With DFT (PBE), we obtain for Cs₂TlBi (space group C2/c) a density ρ of 5.22 g/cc, a decomposition energy (negative if stable) of 1 meV/atom, an E_coh of 1.78 eV per atom and an electronic DOS g(EF) of 0.18 per eV per atom.
With r2SCAN+U, we obtain for CrSiO₄ (space group I4₁md) a largest site-resolved magnetic moment of 1.82 Bohr magnetons, a net magnetization of 0.45 T, an absolute value of the spin polarization at EF of 100 % and a ferromagnetic stabilization energy relative to the lowest competing magnetic order of 36 meV per magnetic atom.
Calculations on Ni₂PdI₆ (space group P3̄1m) with r2SCAN+rVV10 yield a net magnetization of 0.00 Bohr magnetons per atom.
Calculations on BaMo2O5(SeO3)2 (space group Cmc21) with r2SCAN meta-GGA yield a net magnetization of 0.00 Bohr magnetons per atom.
Calculations on RbNaFe2O4 (space group P21) with r2SCAN meta-GGA yield a density ρ of 3.92 g/cc, a decomposition energy (negative if stable) of 22 meV/atom and an E_coh of 4.58 eV per atom.
With r2SCAN meta-GGA, we obtain for NaCuMoO₄(OH) (space group Pnma) a volume of 12.0 Å3/atom.
With DFT (PBE), we obtain for Cs₆PdPt₂ (space group Immm) an E_form of -0.01 eV per atom.
Calculations on monoclinic Gd₂O₃ (space group C2/m) with r2SCAN+rVV10 yield a modulus of elasticity in shear of 63 GPa and a Young's modulus E of 165 GPa. Experiment gives Gd2O3 (C2/m) a shear modulus of 58 GPa (monoclinic, polycrystal, 293 K, zero porosity, read from graph) and a Young's modulus of 157 GPa (powder, sonic resonance).